First-principles data

Hf3Zr2C4N in R-3m, v_C^{×} (next to 6 Hf), relative to the pure elements, supercell of 30 atoms | HSE06 hybrid DFT (remark: doubtful: it includes the strain energy of another functional's geometry) | defect formation energy 1.37 eV
Sc4InGaN6 in Pmm2, v_Sc^{×} (site 4 of 4), periodic cell with 24 atoms | rSCAN (remark: doubtful: the moment doesn't fit the electron count, so bands are partly filled on this k-mesh) | net spin moment of the cell 2.158 μB | largest spin moment on one atom 0.308 μB
Au3In4Bi3 in P3m1, (11-20) face, slab thickness = 4.4 Å | HSE12 (remark: doubtful) | electron affinity 3.85 eV
UPS in P4/nmm, neutral P-on-S antisite, 24-atom cell, from the pure elements | DFT (PBEsol) | defect formation energy 1.09 eV
Sc8Bi3AsTe4 in R-3m, Bi_Te^{×} (site 1 of 2), relative to the pure elements, supercell of 32 atoms | r²SCAN+SOC (remark: doubtful: it includes the strain energy of another functional's geometry) | defect formation energy 1.07 eV
Ga4TiO8 in P-1, S substituting for O (next to 3 Ga), 1 in 16 | PBE0 | calculated widest gap near the Fermi level 4.579 eV | calculated gap between filled and empty levels 4.579 eV
ZrSnS3Te in P3m1, Li_i^{×}, periodic cell with 24 atoms | r²SCAN+D3(BJ) | largest shift of a host atom 0.070 Å
Rh2PdSb in I4/mmm, v_Pd^{×}, relative to the pure elements, supercell of 32 atoms | DFT (PBEsol) | defect formation energy 0.45 eV
HfZr3Nb in P-1 | r²SCAN+SOC | density of states within about 0.2 eV of the Fermi level 1.170 states/eV per atom
SrLaAgSe3 in C2/m, Hf_La, 1/6 substitution | SG4 (remark: doubtful: it includes the strain energy of another functional's geometry) | substitution energy 2.19 eV
TiP2O6F2 in P-3m1, two-dimensional crystal, 3 monolayers | HISS | calculated smallest direct gap 4.979 eV | hole mass (harmonic mean over directions) 1.180 m_e
Zn7S4Se3 in Cm, Cd_Zn (site 4 of 7), 1/14 substitution | RS-DDH+SOC | calculated widest gap near the Fermi level 2.583 eV | calculated gap between filled and empty levels 2.583 eV
Li2SnS3 in C2/c | r2SCAN meta-GGA | lattice constant a 6.421 Å | lattice constant b 11.12 Å | lattice constant c 12.45 Å; vs observed: a = 6.396, b = 11.086, c = 12.405 Å (single crystal, 296 K, single-crystal X-ray diffraction, on the paper's own axes)
Fr3Cu2AgSb2 in C2/m | r2SCAN meta-GGA | hole mass (harmonic mean over directions) 0.807 m_e | shear modulus (Hill average) 5.56 GPa | Young's modulus (Hill average) 15.09 GPa | Poisson's ratio (Hill average) 0.356 | longitudinal speed of sound in a polycrystal 1.985 km/s | transverse speed of sound in a polycrystal 0.938 km/s
Pd14ZnAs in Amm2, Rh_Pd (site 1 of 7), 1/28 substitution | PET-OMAD-S (machine-learned potential) | substitution energy 0.56 eV
Ag6InSb in P4/mmm, v_Sb^{×}, periodic cell with 32 atoms | r2SCAN meta-GGA | mean outward shift of the defect site's first shell of neighbours -0.076 Å | largest shift of a host atom 0.099 Å
Ba2HfFeO6 in Fm-3m, v_Ba^{×}, relative to the pure elements, supercell of 30 atoms | r2SCAN meta-GGA | defect formation energy 8.62 eV
Mg4In2AsPN8 in Pm | DFT (PBEsol) | mean electronic relative permittivity 5.266 | long-wavelength refractive index (mean over directions) 2.295
Zr3Ir2AuAl3 in P-62m, (10-10) face, slab thickness = 6.3 Å | HSE06 hybrid DFT (remark: doubtful: it includes the strain energy of another functional's geometry) | surface energy 2.29 J/m2
1T-TiTe2, Se_Te, 1/18 substitution | rev-vdW-DF2 | substitution energy -0.62 eV
Sc9Bi3CN2 in P-3m1 | r2SCAN meta-GGA | energy of formation -1.03 eV/atom
Ta2MoGa in P4/mmm | r²SCAN+SOC | density of states within about 0.2 eV of the Fermi level 0.570 states/eV per atom | mean Fermi velocity 3.598 10⁵ m/s
NaAuSe2 in P21/c, (010) face, slab thickness = 12.5 Å | r2SCAN meta-GGA | electron affinity 4.80 eV
IrRh2Al3 in P4/mmm | HSE12 | density of states within about 0.2 eV of the Fermi level 0.145 states/eV per atom